compound & symmetry & case & functional & volume [Å³/atom] & experiment \\
\hline
PtTa & Cmcm & -1.5% isotropic strain within the (010) plane & EAM (force field) & 16.8 & - \\
HIOPb & C2/m & - & optB86b-vdW & 21.4 & HIOPb (Pnma): volume 21.56 Å³/atom (diffraction) \\
lutetium oxide fluoride & P2$_{1}$/c & - & DFT-PBEsol & 13.2 & - \\
MgSn & Pm$\bar{3}$m & - & MACE-MPA-0 (machine-learned potential) & 24.4 & - \\
GaMoNbSc & P4mm & - & DFT-PBEsol & 17.1 & - \\
AtH$_{2}$Li$_{3}$ & I4/mmm & - & DFT-PBEsol & 14.6 & - \\
IrPb & P63/mmc & - & SCAN+rVV10 & 20.4 & volume 19.21 Å³/atom (diffraction) \\
AsGa$_{2}$N & R3m & P = 12 GPa & SCAN & 15.2 & - \\
η-AuSn$_{4}$ & Ccce & -0.8% isotropic strain within the (010) plane & SevenNet-l3i5 (machine-learned potential) & 26.2 & unstrained AuSn4 (Aea2): volume 24.84 Å³/atom (diffraction) \\
HfZrTi2Ge2Si6 & C2 & - & DFT-HSE06 & 15.5 & - \\
Pb$_{3}$S$_{4}$Sr & R$\bar{3}$m & - & LAK & 28.4 & - \\
Sr3Sc2O5Te & P4/mmm & - & DFT-r2SCAN & 17.3 & - \\
Al$_{2}$AuNiTi$_{2}$ & P$\bar{6}$m2 & - & DFT-PBEsol & 14.8 & - \\
iridium monoboride & Immm & - & DFT-r2SCAN & 11.1 & - \\
stannite CuInS$_{4}$Zn$_{2}$ & - & - & r2SCAN+D3(BJ)-ATM & 20.1 & - \\
SScTe$_{3}$Tl$_{2}$Y & Pm & - & WC & 29.7 & - \\